OFR2 gives L12 FeNi3 (space group Pm-3m) a net magnetic moment μ of 1.23 μ_B/atom. As measured, FeNi3 (Pm-3m) has a saturation moment per atom of 1.183 μB (magnetic induction).

AM05 gives EuZn2P2 (space group P-3m1) a net magnetic moment μ of 1.40 μ_B/atom. Measurements on it find a saturation moment per atom of 1.36 μB (trigonal CaAl2Si2-type, single crystal, 2 K, SQUID magnetisation isotherm).

DFT-PBE predicts that C40 VSi2 (space group P6_422) has a net magnetic moment μ of 0.00 μ_B/atom.

r2SCAN+D3 gives cubic Laves phase NbCr2 a net magnetic moment μ of 0.00 μ_B/atom.

PBE0 gives inverse spinel NiFe2O4 (space group Imma) a net magnetic moment μ of 0.29 μ_B/atom. Measurements on NiFe2O4 (spinel, Fd-3m) find a saturation moment per atom of 0.329 μB (low temperature).

HSEsol predicts that CrF2 (space group P2_1/c) (remark: in its own antiferromagnetic order) has a net magnetic moment μ of 0.00 μ_B/atom.

PBE+D3 predicts that Ba3Gd2P4S16 (space group Pbcn) (remark: in its own antiferromagnetic order) has a net magnetic moment μ of 0.00 μ_B/atom.

DFT (LDA) predicts that A15 V3Ga has a net magnetic moment μ of 0.00 μ_B/atom.

BLYP predicts that CeS (space group Fm-3m) (remark: in its own antiferromagnetic order) has a net magnetic moment μ of 0.00 μ_B/atom.

vdW-DF2 predicts that hcp Lu has a net magnetic moment μ of 0.00 μ_B/atom.

optB86b-vdW gives KV4O10 (space group Cmcm) (remark: in its own antiferromagnetic order) a net magnetic moment μ of 0.00 μ_B/atom.

BLYP predicts that PdCrO2 (space group R-3m) (remark: in its own antiferromagnetic order) has a net magnetic moment μ of 0.00 μ_B/atom.

r2SCAN+rVV10 predicts that Heusler Ru2MnGa (space group Fm-3m) (remark: in its own antiferromagnetic order) has a net magnetic moment μ of 0.00 μ_B/atom.

RPBE predicts that theta-Fe4Al13 has a net magnetic moment μ of 0.00 μ_B/atom.

DFT-HSE06 predicts that MnSn2 (space group I4/mcm) has a net magnetic moment μ of 1.25 μ_B/atom.

r2SCAN0 gives Fe2(SeO3)3 (space group P6_3/m) (remark: in its own antiferromagnetic order) a net magnetic moment μ of 0.00 μ_B/atom.

r2SCAN+D4 predicts that CaMn2O4 (space group Pbcm) (remark: in its own antiferromagnetic order) has a net magnetic moment μ of 0.00 μ_B/atom.

PBE+D3 gives LuCo3B2 (space group P6/mmm) a net magnetic moment μ of 0.00 μ_B/atom.

r2SCAN+D3 gives α-NiS (space group P6_3/mmc) (remark: D3 may have made this false; in its own antiferromagnetic order) a net magnetic moment μ of 0.00 μ_B/atom.

rev-vdW-DF2 predicts that RuO2 (space group Pa-3) has a net magnetic moment μ of 0.00 μ_B/atom.

HSE06+D3 predicts that CoFe2O4 (space group Imma) (remark: D3 may have made this false) has a net magnetic moment μ of 0.43 μ_B/atom. In the lab, CoFe2O4 (Fd-3m) shows a saturation moment per atom of 0.4941 μB (powder, 5 K, SQUID hysteresis loop to 5 T).

r2SCANh gives Co2MnGe (space group Fm-3m) a net magnetic moment μ of 1.28 μ_B/atom. In experiments on Co2MnGe (Fm-3m), the saturation moment per atom is 1.232 μB.

OFR2 gives C15 ZrMo2 (space group Fd-3m) a net magnetic moment μ of 0.00 μ_B/atom.

rVV10 predicts that L12 HfRh3 has a net magnetic moment μ of 0.00 μ_B/atom.

revPBE+D3 gives tetragonal Mn2B (remark: in its own antiferromagnetic order) a net magnetic moment μ of 0.00 μ_B/atom.

DFT (LDA) predicts that blythite (Mn5Si3O12) has a net magnetic moment μ of 0.00 μ_B/atom.

B3LYP predicts that CrCl2 (space group Pnnm) (remark: in its own antiferromagnetic order) has a net magnetic moment μ of 0.00 μ_B/atom.

revTPSS gives Sc2Al (space group P6_3/mmc) a net magnetic moment μ of 0.00 μ_B/atom.

AM05 gives monoclinic CuO (space group C2/c) a net magnetic moment μ of 0.00 μ_B/atom.

r2SCAN0 predicts that gamma′-Fe4N (space group Pm-3m) has a net magnetic moment μ of 2.29 μ_B/atom. Experimentally, it has a saturation moment per atom of 1.8 μB (approximate, magnetometer).

DFT-r2SCAN predicts that WAl4 (space group Cm) has a net magnetic moment μ of 0.00 μ_B/atom.

rVV10 gives double perovskite Ba2NiWO6 (remark: in its own antiferromagnetic order) a net magnetic moment μ of 0.00 μ_B/atom.